Task: estimate the r2SCAN meta-GGA result for Ru2CoAl4 (R-3m) (-2% uniaxial strain along [11-20]).
Answer: theoretical band gap 0.00 eV

Task: estimate the r2SCAN meta-GGA result for Cs2SnCl4Br2 (I4/mmm).
Answer: volume 33.7 Å³/atom

Task: estimate the HSEsol result for Li2Be2PSb (P4mm).
Answer: theoretical band gap 1.10 eV

Task: estimate the optB88-vdW result for the rubidium barium arsenide RbBaAs (P4/nmm).
Answer: theoretical band gap 0.62 eV

Q: What does PET-OMAD-S+D3(BJ) (machine-learned potential) give for CsRb2Au3Bi2 (R-3m) (remark: without LO-TO splitting)?
A: The highest zone-center phonon frequency is 171 cm-1.

Task: estimate the PET-OMat-S (machine-learned potential) result for YV2Ga2 (I4/mmm) (at 20 GPa).
Answer: volume 15.4 Å³/atom

Task: estimate the GGA-PBEsol result for the gold niobium fluoride AuNbF<sub>6</sub> (Fm-3m) (remark: doubtful).
Answer: hole mass (harmonic mean over directions) 1.711 m_e

Task: estimate the HISS+SOC result for Bi4Se3 (R-3m).
Answer: theoretical band gap 0.00 eV

Task: estimate the vdW-DF-cx result for InGaS2Te (Cc).
Answer: theoretical band gap 1.27 eV

Q: What does r2SCAN meta-GGA give for the yttrium scandium indium nitride YScInN<sub>3</sub> (Imm2) (-0.5% biaxial strain in the (001) plane)?
A: The energy relative to the unstrained cell is 0.867 meV/atom and the mean in-plane stress, positive in tension is -2.005 GPa.

Q: What does GGA-PBEsol give for the Ta-W-V compound Ta<sub>3</sub>W<sub>2</sub>V (P4/mmm)?
A: The density of states within about 0.2 eV of the Fermi level is 1.038 states/eV per atom, the shear modulus (Hill average) is 70.57 GPa, the Young's modulus (Hill average) is 192.6 GPa, the elastic constant C11 is 357.4 GPa, the elastic constant C12 is 181.8 GPa and the elastic constant C13 is 178.8 GPa.

Task: estimate the DD-PBE0 result for SnPtS3Se (Cm) (+2% uniaxial strain along [001]).
Answer: theoretical band gap 1.05 eV

Q: What does r2SCAN meta-GGA give for the magnesium zinc oxide MgZn<sub>3</sub>O<sub>4</sub> (Amm2)?
A: The theoretical smallest direct gap is 1.768 eV.
Experiment gives Mg0.25Zn0.75O (alloy, wurtzite, P63mc) a band gap of 3.8 eV (film, 300 K, optical absorption).

Q: What does r2SCAN meta-GGA give for BeMg<sub>3</sub>SeTe<sub>2</sub>S (Cm) (remark: doubtful)?
A: The hole mass (harmonic mean over directions) is 0.616 m_e.

Q: What does r2SCAN+SOC give for Hf5ZrO6 (P-6)?
A: The density of states within about 0.4 eV of the Fermi level is 0.043 states/eV per atom.

Q: What does r2SCAN+rVV10 give for the manganese sulfide MnS<sub>2</sub> (R-3m) (+3.6% biaxial strain in the (0001) plane)?
A: The lowest optical phonon at the zone centre (negative if imaginary) is 252.1 cm⁻¹.